DFT results

Calculations on CsBaSb4 (space group Pm, monoclinic) (-1% biaxial strain in the (100) plane) with PBE yield a volume of 40.6 Å³ per atom. Calculations on L12 ZrIr3 (-0.5% biaxial strain in the (001) plane) with MACE-MPA-0 (machine-learned potential) yield a volume of 15.8 Å³ per atom. When unstrained ZrIr3 (Pm-3m) is measured, the volume is 15.33 Å³/atom (diffraction). Calculations on AlB2N3 (space group Cmc2_1, orthorhombic) (at 12 GPa) with r2SCAN yield a mean electron effective mass of 0.83 electron masses. Calculations on orthorhombic tridymite (SiO2) (space group C2221) with r2SCAN+D4 (remark: doubtful: it includes the strain energy of another functional's geometry) yield a formation energy of -3.06 eV per atom. When SiO2 (quartz, P3121) is measured, the formation enthalpy is -209.9 kcal/mol, or -3.034 eV/atom (298 K). Calculations on SrCO3 (space group R-3c) (on the lattice of CaCO3) with PBEsol yield a lowest optical phonon at the zone centre (negative if imaginary) of -144.6 cm⁻¹, a mean electronic relative permittivity of 2.874, a long-wavelength refractive index (mean over directions) of 1.695 and a birefringence (extraordinary less ordinary index) of -0.191. Experimentally, unstrained SrCO3 (aragonite type, Pnma) has a refractive index of 1.62 (average over the principal directions). Experimentally, unstrained SrCO3 (strontianite, Pnma) has a size of the birefringence of 0.148 (at 589 nm). With GFN1-xTB (tight binding), we obtain for BN (space group P-6m2) (+3% biaxial strain in the (0001) plane) a lowest optical phonon at the zone centre (negative if imaginary) of 12.66 cm⁻¹. With PBE, we obtain for a two-dimensional (2D) nanosheet of Bi2Sb4Se6Te3 (+1.2% biaxial strain in its plane) a hole mass (harmonic mean over directions) of 0.943 m_e, an energy relative to the unstrained cell of 2.222 meV/atom and a mean in-plane stress, positive in tension of 0.936 N/m. Calculations on wurtzite ZnS with PBE yield a lowest optical phonon at the zone centre (negative if imaginary) of 67.00 cm⁻¹.